Calculated properties

Ag3Mg3Pt2 (R-3m) ((2,2) superlattice) was studied in EAM (force field), where its volume equals 17.8 Å³/atom.
RhMn3Ti2Zr2 (P4mm) ((2,2) superlattice) was studied in PBEsol+DMFT, where its calculated band gap equals 0.00 eV.
Within optB88-vdW, Mg4HgCdS2Te3Se (Cm) ((1,1) superlattice) is found to have a mean electron effective mass of 0.12 m_e.
A sheet of tantalum diselenide was studied in vdW-DF3-opt2, where its work function equals 4.93 eV.
Within PBEsol, CoPdGe2 (Pmc21) (1 + 1 superlattice) is found to have a volume of 14.2 Å³/atom.
Au2SrBaSi2 (P-6m2) ((1,1) superlattice) was studied in WC, where its density of states within about 0.4 eV of the Fermi level equals 0.616 states/eV per atom.
Within PBEsol, BST50 (Pmm2) ((1,1) superlattice) (remark: doubtful) is found to have a hole mass (harmonic mean over directions) of 1.272 m_e.
gadolinium arsenate (I41/amd) was studied in PBEsol+U (remark: doubtful), where its hole mass (harmonic mean over directions) equals 3.329 m_e.
Within MACE-MPA-0 (machine-learned potential), Cu5Mn (Amm2) (remark: not the ground state) is found to have a formation energy of 0.07 eV/atom.
Within r2SCAN, PtNbGe (Pnma) is found to have a formation energy of -0.59 eV/atom.
Within PBEsol, Al2IrCoBe8 (P-4m2) ((1,1) superlattice) is found to have an onset of strong absorption (10 per μm) of 1.073 eV, a reflectance at 589 nm of 48.02 %, a refractive index at 589 nm of 4.488, an extinction coefficient at 589 nm of 2.102, a refractive index at 193 nm of 1.884 and an extinction coefficient at 193 nm of 2.727.
Sc6AsPS4 (Pmmn) ((2,2) superlattice) was studied in r2SCAN, where its calculated band gap equals 0.00 eV.
GaAlAu2Ba (Pmm2) ((1,1) superlattice) was studied in WC, where its volume equals 22.2 Å³/atom.
Ca4CdSnPb (R-3m) (2 + 2 superlattice) was studied in OFR2, where its density of states within about 0.4 eV of the Fermi level equals 0.244 states/eV per atom.
Mg2SrBaO8 (C2) ((2,2) superlattice) was studied in PBEsol, where its volume equals 12.7 Å³/atom.
Within PBEsol, CdSiO3 (Pm-3m) is found to have a volume of 9.2 Å³/atom. Experimentally, CdSiO3 (P21/c) has a volume of 12.62 Å³/atom (293 K, diffraction).